Computed values

compound  symmetry  theory  average volume per atom [Å^3/atom]  measured
NaCaC2N  Pm  r²SCAN  13.5  -
HfTi2N3Cl3  P2/c  r2SCAN+rVV10  17.5  -
Os2TaGa  Fm-3m  r²SCAN  14.9  -
RbPdAuCl4  P2_1/c  r2SCAN+rVV10  26.9  -
NiIrZnGa  R-3m  r²SCAN  12.9  -
NaTl3  P6_3/mmc  r²SCAN  28.2  -
Cu2GeSe3  Cc  r²SCAN  21.6  volume 21.48 Å³/atom (293 K, diffraction)
Ta4WSi3  I4/mcm  r²SCAN  15.5  -
Nb2S9  C2  HSEsol  27.8  -
Sc3SnB5  P-6m2  GGA-PBE  12.3  -
YRu2B2  Fddd  r²SCAN  14.3  -
ZnTe  Pm-3n  r2SCAN+rVV10  35.4  ZnTe (F-43m): volume 28.08 Å³/atom (diffraction)
Na2MnTe2  Ibam  r²SCAN  29.4  -
BiTeI  P3m1  GGA-PBE  42.9  -
Pb2IF3  P-3m1  GGA-PBE  21.5  -
La3YSe6  R-3c  r2SCAN+rVV10  27.1  -